Q: What does PBE give for MoSi8TiZr2 (space group P2, no. 3) (uniaxially strained by +2% along [100])?
A: The unit-cell edge length a is 6.204 angstrom, the cell length b is 4.906 angstrom, the c-axis lattice parameter is 6.055 angstrom, the density ρ is 4.967 g/cm³, the mean nearest-neighbour distance is 2.575 angstrom and the shortest center-to-vertex distance in the Si coordination polyhedron is 2.524 angstrom.

Q: What does PBEsol give for F4MnNi (space group Cmmm, no. 65) (uniaxially strained by -2.4% along [100])?
A: The unit-cell edge length a is 6.537 angstrom, the cell length b is 6.732 angstrom, the c-axis lattice parameter is 3.196 angstrom, the density ρ is 4.478 g/cm³, the mean nearest-neighbour distance is 2.009 angstrom and the shortest center-to-vertex distance in the Ni coordination polyhedron is 1.999 angstrom.

Task: estimate the LDA result for GaIn2O6Sc (space group R3, no. 146) (uniaxially strained by -1.6% along [11-20]).
Answer: unit-cell edge length a 5.295 angstrom, c-axis lattice parameter 14.15 angstrom, density ρ 6.457 g/cm³, mean nearest-neighbour distance 2.007 angstrom, shortest center-to-vertex distance in the In coordination polyhedron 2.082 angstrom and longest In bond length in the first coordination shell 2.274 angstrom

Q: What does PBE give for Al12Dy2Mn3V2 (space group R-3m, no. 166)?
A: The unit-cell edge length a is 9.004 angstrom and the c-axis lattice parameter is 12.96 angstrom.

Task: estimate the PBEsol result for PbSSeSn (space group P2/m, no. 10).
Answer: unit-cell edge length a 7.254 angstrom, cell length b 4.188 angstrom, c-axis lattice parameter 7.263 angstrom, density ρ 6.976 g/cm³ and mean nearest-neighbour distance 2.945 angstrom

Q: What does PBEsol give for L12 NiAu3 (space group Pm-3m)?
A: The unit-cell edge length a is 3.970 angstrom, the density ρ is 17.24 g/cm³, the mean nearest-neighbour distance is 2.807 angstrom, the shortest center-to-vertex distance in the Au coordination polyhedron is 2.807 angstrom and the longest Au bond length in the first coordination shell is 2.807 angstrom.

Q: What does PBE+U give for Mn2O9Ru2Sr (space group Cmcm, no. 63)?
A: The unit-cell edge length a is 26.30 angstrom, the cell length b is 5.441 angstrom and the c-axis lattice parameter is 5.441 angstrom.

Q: What does LDA give for ordered In0.5Ga0.5Sb (space group P3m1, no. 156)?
A: The unit-cell edge length a is 4.435 angstrom, the c-axis lattice parameter is 21.68 angstrom, the density ρ is 5.773 g/cm³ and the mean nearest-neighbour distance is 2.680 angstrom.

Q: What does PBEsol give for CN3Ti8 (space group C222, no. 21) (12 GPa)?
A: The unit-cell edge length a is 5.751 angstrom, the cell length b is 8.563 angstrom, the c-axis lattice parameter is 5.752 angstrom, the density ρ is 5.123 g/cm³, the mean nearest-neighbour distance is 2.017 angstrom and the shortest center-to-vertex distance in the C coordination polyhedron is 2.031 angstrom.

Q: What does PBE give for ordered CdSe0.5Te0.5 (space group P3m1, no. 156)?
A: The unit-cell edge length a is 4.535 angstrom, the c-axis lattice parameter is 7.424 angstrom, the density ρ is 5.417 g/cm³ and the mean nearest-neighbour distance is 2.734 angstrom.

Task: estimate the PBE result for gamma-O2Te (+2% (100) biaxial strain).
Answer: unit-cell edge length a 4.465 angstrom, cell length b 5.214 angstrom, c-axis lattice parameter 8.997 angstrom, density ρ 5.062 g/cm³, mean nearest-neighbour distance 1.898 angstrom and shortest center-to-vertex distance in the O coordination polyhedron 1.879 angstrom
In the lab, O2Te (P212121) shows a = 4.343 Å (single crystal, 296 K, single-crystal X-ray diffraction, on the paper's own axes). In the lab, unstrained O2Te (tetragonal 422, P41212) shows a density of 5990 kg/m³.

Q: What does PBE give for HfNiSi (space group F-43m) (at 8 GPa)?
A: The unit-cell edge length a is 5.694 angstrom, the density ρ is 9.547 g/cm³, the mean nearest-neighbour distance is 2.465 angstrom, the shortest center-to-vertex distance in the Ni coordination polyhedron is 2.465 angstrom, the longest Ni bond length in the first coordination shell is 2.465 angstrom and the (V − V0)/V0 is -4.574 %.

Q: What does PBE give for ordered Sn0.25Ge0.5Si0.25 (space group Cm, no. 8) (uniaxially strained by +3% along [100])?
A: The unit-cell edge length a is 14.25 angstrom, the cell length b is 4.171 angstrom, the c-axis lattice parameter is 7.206 angstrom, the density ρ is 4.605 g/cm³, the mean nearest-neighbour distance is 2.525 angstrom and the shortest center-to-vertex distance in the Si coordination polyhedron is 2.472 angstrom.

Q: What does PBEsol give for TiSnSe4 (space group Imma) (-2.25% biaxial strain in the (001) plane)?
A: The unit-cell edge length a is 6.856 angstrom, the cell length b is 7.508 angstrom, the c-axis lattice parameter is 10.93 angstrom, the density ρ is 5.698 g/cm³, the mean nearest-neighbour distance is 2.576 angstrom and the shortest center-to-vertex distance in the Sn coordination polyhedron is 2.678 angstrom.

Task: estimate the r2SCAN result for MoN3W2 (space group Imm2, no. 44).
Answer: unit-cell edge length a 2.860 angstrom, cell length b 17.28 angstrom, c-axis lattice parameter 4.961 angstrom, density ρ 13.70 g/cm³, mean nearest-neighbour distance 2.163 angstrom and shortest center-to-vertex distance in the W coordination polyhedron 2.148 angstrom

Task: estimate the PBEsol result for Ni2CuAl3 (space group Pm) (-0.75% biaxial strain in the (100) plane).
Answer: unit-cell edge length a 4.453 angstrom, cell length b 2.769 angstrom, c-axis lattice parameter 6.105 angstrom, density ρ 5.781 g/cm³, mean nearest-neighbour distance 2.449 angstrom and shortest center-to-vertex distance in the Cu coordination polyhedron 2.482 angstrom

Task: estimate the PBEsol result for AlO3Ti (space group R3c, no. 161).
Answer: unit-cell edge length a 4.963 angstrom, c-axis lattice parameter 13.34 angstrom, density ρ 4.299 g/cm³, mean nearest-neighbour distance 1.900 angstrom, shortest center-to-vertex distance in the Ti coordination polyhedron 2.006 angstrom and longest Ti bond length in the first coordination shell 2.077 angstrom

Q: What does PBE give for Pb6Se7Sn (space group I4/mmm, no. 139)?
A: The unit-cell edge length a is 4.382 angstrom, the c-axis lattice parameter is 43.38 angstrom, the density ρ is 7.634 g/cm³, the mean nearest-neighbour distance is 3.080 angstrom, the shortest center-to-vertex distance in the Se coordination polyhedron is 3.036 angstrom and the longest Se bond length in the first coordination shell is 3.142 angstrom.

Task: estimate the r2SCAN result for CGeSi4 (space group P3m1, no. 156).
Answer: unit-cell edge length a 3.656 angstrom, c-axis lattice parameter 9.017 angstrom, density ρ 3.134 g/cm³ and mean nearest-neighbour distance 2.141 angstrom

Q: What does PBEsol give for Ge7Ni7PtSi (space group Cm, no. 8) (+0.8% (001) biaxial strain)?
A: The unit-cell edge length a is 11.62 angstrom, the cell length b is 6.964 angstrom, the c-axis lattice parameter is 5.320 angstrom, the density ρ is 8.811 g/cm³, the mean nearest-neighbour distance is 2.335 angstrom and the shortest center-to-vertex distance in the Ge coordination polyhedron is 2.312 angstrom.

Task: estimate the PBE result for ordered Ge0.5Si0.5O2 (space group C2, no. 5) (C2 ordering, 75% unlike pairs).
Answer: unit-cell edge length a 5.172 angstrom, cell length b 8.813 angstrom, c-axis lattice parameter 8.536 angstrom, density ρ 2.815 g/cm³ and mean nearest-neighbour distance 1.664 angstrom

Task: estimate the rVV10 result for Br2In2P2Zn (space group R3m, no. 160).
Answer: unit-cell edge length a 4.101 angstrom, c-axis lattice parameter 82.32 angstrom, density ρ 4.293 g/cm³ and mean nearest-neighbour distance 2.614 angstrom

Q: What does PBE give for Ge3Si5C5Sn3 (space group R3m)?
A: The unit-cell edge length a is 3.592 angstrom, the c-axis lattice parameter is 71.70 angstrom, the density ρ is 4.815 g/cm³, the mean nearest-neighbour distance is 2.094 angstrom, the shortest center-to-vertex distance in the C coordination polyhedron is 1.886 angstrom and the longest C bond length in the first coordination shell is 2.236 angstrom.

Task: estimate the r2SCAN result for Ga2AsBi (space group P-4m2) (at 2 GPa).
Answer: unit-cell edge length a 5.234 angstrom, c-axis lattice parameter 3.200 angstrom, density ρ 8.017 g/cm³, mean nearest-neighbour distance 2.706 angstrom, shortest center-to-vertex distance in the Bi coordination polyhedron 2.872 angstrom and longest Bi bond length in the first coordination shell 3.305 angstrom

Task: estimate the PBEsol result for HfNb2O8V (space group Cmmm, no. 65) (uniaxially strained by -0.8% along [001]).
Answer: unit-cell edge length a 6.675 angstrom, cell length b 6.776 angstrom, c-axis lattice parameter 6.028 angstrom, density ρ 6.618 g/cm³, mean nearest-neighbour distance 2.002 angstrom and shortest center-to-vertex distance in the O coordination polyhedron 1.979 angstrom

Q: What does PBEsol give for In4GaAs3Sb2 (space group Cm) (+0.8% biaxial strain in the (010) plane)?
A: The unit-cell edge length a is 14.61 angstrom, the cell length b is 4.346 angstrom, the c-axis lattice parameter is 10.76 angstrom, the density ρ is 5.570 g/cm³, the mean nearest-neighbour distance is 2.624 angstrom and the shortest center-to-vertex distance in the Sb coordination polyhedron is 2.668 angstrom.

Task: estimate the PBEsol result for Ge2PbSi (space group P3m1, no. 156) (uniaxially strained by -2.4% along [1-100]).
Answer: unit-cell edge length a 4.098 angstrom, c-axis lattice parameter 13.90 angstrom, density ρ 6.151 g/cm³, mean nearest-neighbour distance 2.480 angstrom, shortest center-to-vertex distance in the Si coordination polyhedron 2.350 angstrom and longest Si bond length in the first coordination shell 2.685 angstrom

Task: estimate the PBEsol result for ordered Rb0.5K0.5Au (space group Fm-3m, no. 225) (1 GPa).
Answer: unit-cell edge length a 7.774 angstrom, density ρ 7.329 g/cm³, mean nearest-neighbour distance 3.366 angstrom, shortest center-to-vertex distance in the K coordination polyhedron 3.366 angstrom, longest K bond length in the first coordination shell 3.366 angstrom and (V − V0)/V0 -4.920 %

Task: estimate the r2SCAN result for GeHfRh (space group P-62m, no. 189).
Answer: unit-cell edge length a 6.572 angstrom, c-axis lattice parameter 3.910 angstrom, density ρ 12.06 g/cm³, mean nearest-neighbour distance 2.604 angstrom, shortest center-to-vertex distance in the Ge coordination polyhedron 2.517 angstrom and longest Ge bond length in the first coordination shell 2.800 angstrom
In experiments on it, a = 6.591, c = 3.882 Å (X-ray powder diffraction).

Q: What does PBE give for Pt2NiGe2 (space group Amm2) (+1% uniaxial strain along [100])?
A: The unit-cell edge length a is 7.577 angstrom, the cell length b is 3.442 angstrom, the c-axis lattice parameter is 11.93 angstrom, the density ρ is 12.68 g/cm³, the mean nearest-neighbour distance is 2.504 angstrom and the shortest center-to-vertex distance in the Ge coordination polyhedron is 2.460 angstrom.

Task: estimate the PBE result for Cs4ZrSnI12 (space group R-3m).
Answer: unit-cell edge length a 8.517 angstrom, c-axis lattice parameter 41.59 angstrom, density ρ 4.318 g/cm³, mean nearest-neighbour distance 3.196 angstrom, shortest center-to-vertex distance in the Sn coordination polyhedron 2.910 angstrom and longest Sn bond length in the first coordination shell 2.910 angstrom

Q: What does PBEsol give for Ge4NiPtRu2 (space group Pm, no. 6) (uniaxially strained by +2% along [100])?
A: The unit-cell edge length a is 5.847 angstrom, the cell length b is 3.169 angstrom, the c-axis lattice parameter is 12.66 angstrom, the density ρ is 10.57 g/cm³, the mean nearest-neighbour distance is 2.436 angstrom and the shortest center-to-vertex distance in the Pt coordination polyhedron is 2.477 angstrom.